Hf4Co2NiIr in Pmm2 was studied in GAM, where its electronic density of states near the Fermi level (within about 0.4 eV) equals 0.751 states/eV per atom. Experiment gives unstrained TeO3 (R-3c) a volume of 11.27 Å³/atom (diffraction). Within HSE06 hybrid DFT, β-tellurium(VI) oxide (uniaxial strain ∥ [0001]: -1.6%) is found to have a V/N of 11.5 Å³/atom. Within r2SCAN meta-GGA, PdAu4Ag in F-43m is found to have a formation energy per atom of 0.09 eV per atom. W2MoCrN4 in P-6m2 was studied in HSE06 hybrid DFT, where its computed E_gap equals 0.00 eV. Within HSE06 hybrid DFT, alpha-ZrSi in Pnma is found to have an electronic density of states near the Fermi level (within about 0.4 eV) of 0.221 states/eV per atom. Within HSE06+D3(BJ), C10H4F3NO2S in P21/c (at 6 gigapascals) is found to have a computed E_gap of 3.63 eV. Within MACE-MPA-0 (machine-learned potential), MgPb3SnTe5 in R3m (R3m ordering, 21% unlike pairs) is found to have a V/N of 33.2 Å³/atom. C6H12O2 in P-1 was studied in HSEsol, where its computed minimum direct band gap equals 7.173 eV. Within HSE06 hybrid DFT, SrCaFeGeO6 in P42/mmc is found to have a net magnetization of 0.40 μB per atom. LaPtPb2 in P4/nmm was studied in SevenNet-0 (machine-learned potential) (remark: doubtful: it relaxed to a cell whose proportions differ from the given one's by over 8%; without LO-TO splitting), where its highest optical phonon frequency at Γ equals 108 1/cm. YZr3N4 in P63/mmc was studied in DFT (PBEsol), where its electronic density of states near the Fermi level (within about 0.4 eV) equals 0.296 states/eV per atom, its G_VRH equals 152.3 GPa, its E_Hill equals 377.2 GPa, its elastic modulus C11 equals 431.6 GPa, its elastic modulus C12 equals 136.3 GPa and its elastic modulus C13 equals 147.9 GPa. Fe2PdCo6 in C2/m was studied in r2SCAN meta-GGA, where its formation energy per atom equals 0.00 eV per atom. WOCl2 (tungsten(IV) oxydichloride) in C2/m was studied in r²SCAN+rVV10, where its average nearest-neighbor distance at the 2-coordinate W site equals 1.894 angstrom. LuCoC2 in P4/nmm was studied in PET-OMat-S (machine-learned potential), where its V/N equals 10.9 Å³/atom. Hg3TeSe2 in Cmc21 (uniaxial strain ∥ [001]: -3%) was studied in Stillinger-Weber (force field), where its strain energy equals 4.510 meV per atom and its uniaxial stress (tension positive) equals -1.566 GPa. Experimentally, CuBr (F-43m) has a longitudinal speed of sound of 3.33 km/s (single crystal, low temperature, resonant Brillouin scattering) and a Debye temperature of 207 K (300 K). Within DFT (PBEsol), gamma-CuBr in F-43m is found to have a Poisson's ratio (Voigt–Reuss–Hill average) of 0.397, a polycrystalline longitudinal elastic wave velocity v_l of 3.612 km s⁻¹, a transverse wave speed c_T in a polycrystalline solid of 1.495 km s⁻¹ and a θ_D^el of 179.5 K. Within DFT (PBEsol), Fe6Co5Ni in Immm is found to have a polycrystalline longitudinal elastic wave velocity v_l of 6.060 km s⁻¹, a transverse wave speed c_T in a polycrystalline solid of 2.963 km s⁻¹ and a θ_D^el of 445.9 K. Experiment gives Sr2La2NiW2O12 (R-3) an ordered moment of 1.84 μB (for Ni, 1.7 K, neutron powder diffraction). Within BLYP, Sr2La2NiW2O12 in R-3m is found to have a highest spin magnetic moment among all atomic sites of 1.550 Bohr magnetons. Within DFT-LDA, HfAg3 in P4/nmm (remark: doubtful: it includes the strain energy of another functional's geometry) is found to have a formation energy per atom of -0.01 eV per atom. Within r2SCAN meta-GGA, Ti2V3Fe in R-3m is found to have a lattice parameter a of 5.032 angstrom, a lattice constant c of 11.51 angstrom, a theoretical density of 6.010 g/cm3 and a mean nearest-neighbour distance of 2.538 angstrom. Measurements on Fe3Ga (Fm-3m) find an ordered moment of 1.7 μB (for Fe). Within DFT (PBEsol), L12 Fe3Ga is found to have an elastic modulus C12 of 174.0 GPa, an elastic modulus C44 of 134.7 GPa, a highest spin magnetic moment among all atomic sites of 2.309 Bohr magnetons and a Poisson's ratio (Voigt–Reuss–Hill average) of 0.341. Within MS-PBEl, Au2CuSn4 in R-3m (constrained to the Au2AgSn4 lattice) is found to have an electronic density of states near the Fermi level (within about 0.2 eV) of 0.415 states/eV per atom. Rb2KNb3O9 in P3m1 (at 12 gigapascals) was studied in r2SCAN meta-GGA, where its strong-absorption onset (α = 10 μm⁻¹) equals 3.330 eV, its 589 nm reflectivity equals 18.11 %, its n at 589 nm equals 2.482, its extinction coefficient k at 589 nm equals 0.000, its n at 193 nm equals 0.715 and its extinction coefficient k at 193 nm equals 1.082. InSbSe in Cm was studied in TM, where its m_e* equals 0.26 m_e.